Computed values

Sc2Sr3O5Te [P4/mmm, no. 123] | GGA-PBEsol | hole effective mass (harmonic mean over directions): 0.632 m_0
Be4Cd2Se3Te3 [P3m1, no. 156] | r²SCAN | hole effective mass (harmonic mean over directions): 0.404 m_0
BeCdSi2As4 [I-4] | GGA-PBEsol | hole effective mass (harmonic mean over directions): 0.192 m_0 | Hill-averaged shear modulus GH: 42.48 GPa | E_VRH: 106.9 GPa | stiffness matrix element C11: 113.6 GPa | stiffness matrix element C12: 52.51 GPa
FeSi-type RuSi [P213] | GGA-PBEsol (remark: doubtful: the gap is so narrow that the bands may be inverted) | hole effective mass (harmonic mean over directions): 1.376 m_0
spinel Ga2CdO4 [Fd-3m, no. 227], at 4 gigapascals | r²SCAN | hole effective mass (harmonic mean over directions): 1.466 m_0
Mg2ZnS2Se [I4mm] | r²SCAN | hole effective mass (harmonic mean over directions): 0.581 m_0 | median photon energy hν for optical transitions: 6.337 eV
AuLiCl2 [R-3m, no. 166] | rVV10 (remark: doubtful) | hole effective mass (harmonic mean over directions): 1.066 m_0
PbMgP2 [I-42d, no. 122], under uniaxial strain of +0.8% in the [001] direction | GLLB-SC | hole effective mass (harmonic mean over directions): 0.247 m_0
Na2FeC5N6H4O3 [Pnnm, no. 58], -1% equibiaxial strain in (001) | MS1 (remark: doubtful) | hole effective mass (harmonic mean over directions): 5.589 m_0
SiC [P3m1] | DFT-LDA | hole effective mass (harmonic mean over directions): 0.597 m_0 [lab value: SiC (6H, P63mc): hole mass 1 m_e (single overall value)]
GeBi2Te4 [R-3m], -3.6% uniaxial strain along [11-20] | mBJ | hole effective mass (harmonic mean over directions): 0.208 m_0
Ca4Bi2O [I4/mmm] | WC | hole effective mass (harmonic mean over directions): 0.176 m_0
Cd3PbSeTe3 [Pmm2, no. 25], -0.5% equibiaxial strain in (001) | HSE (remark: doubtful: two programs disagree under PBEsol) | hole effective mass (harmonic mean over directions): 1.377 m_0
Zn2Cu4SiGeS8 [C2, no. 5] | GGA-PBEsol | hole effective mass (harmonic mean over directions): 0.535 m_0
TlGaF6 [R-3] | DFT-LDA (remark: doubtful) | hole effective mass (harmonic mean over directions): 2.696 m_0
2H-NiBaO3, +1% equibiaxial strain in (11-20) | GGA-PBEsol | hole effective mass (harmonic mean over directions): 2.039 m_0 | E_strain: 1.486 meV atom⁻¹ | average in-plane normal stress (+ tensile, − compressive): 2.086 GPa
Li2GeSe3 [Cc, no. 9] | r²SCAN | hole effective mass (harmonic mean over directions): 0.621 m_0
ZrSn3SSe7 [P3m1] | r2SCAN+D3(BJ) | hole effective mass (harmonic mean over directions): 0.313 m_0
2H-WS2 | rVV10 | hole effective mass (harmonic mean over directions): 0.678 m_0 [lab value: WS2 (single layer, P63/mmc): hole mass 0.39 m_e (monolayer, film, 300 K, parabolic fit of ARPES bands)]
AlInCaSe4 [I-4, no. 82] | GLLB-SC (remark: doubtful) | hole effective mass (harmonic mean over directions): 1.608 m_0
C20H17N3O3 [P1, no. 1], at 4 gigapascals | r2SCAN+D3(BJ) (remark: doubtful) | hole effective mass (harmonic mean over directions): 3.157 m_0
tetragonal WO3 [P4/ncc] | WC (remark: doubtful: the cell's symmetry or starting geometry may have kept it from a lower structure) | hole effective mass (harmonic mean over directions): 1.516 m_0
ZnO [P3m1, no. 156], +2.4% strain along the [11-20] axis, no transverse cell relaxation | r²SCAN | hole effective mass (harmonic mean over directions): 0.580 m_0 | median photon energy hν for optical transitions: 7.679 eV | E_strain: 4.478 meV atom⁻¹ | stress along the uniaxial loading direction (positive for tension): 5.032 GPa [lab value: unstrained ZnO (wurtzite, P63mc): hole mass 0.59 m_e (single value)]
Cu2SrSiS4 [P-42c, no. 112], at 1.5 gigapascals | r²SCAN | hole effective mass (harmonic mean over directions): 1.499 m_0
CdCaAs [C2/m, no. 12] | GGA-PBEsol (remark: doubtful) | hole effective mass (harmonic mean over directions): 0.528 m_0
UH2O4 [Cmce, no. 64], (100) biaxial strain, ε∥ = +3%, ε⊥ = 0 | GGA-PBEsol | hole effective mass (harmonic mean over directions): 1.926 m_0 | E_strain: 6.854 meV atom⁻¹ | average in-plane normal stress (+ tensile, − compressive): 3.087 GPa
C5H4N2O3Te2 [P-1] | r2SCAN+D3(BJ) | hole effective mass (harmonic mean over directions): 2.238 m_0
In2MgSe2Te2 [C2, no. 5] | r²SCAN (remark: doubtful) | hole effective mass (harmonic mean over directions): 0.327 m_0
N [P-1, no. 2], at 3 gigapascals | vdW-DF-cx (remark: doubtful) | hole effective mass (harmonic mean over directions): 4.447 m_0
Si2CN4 [Aea2, no. 41], (010) biaxial strain, ε∥ = -4.5%, ε⊥ = 0 | WC | hole effective mass (harmonic mean over directions): 1.775 m_0
WNiO4 [P2/c, no. 13], at 2 gigapascals | r²SCAN (remark: doubtful) | hole effective mass (harmonic mean over directions): 1.730 m_0
Bi2Si3O9 [P63/m, no. 176] | HLE17 | hole effective mass (harmonic mean over directions): 2.363 m_0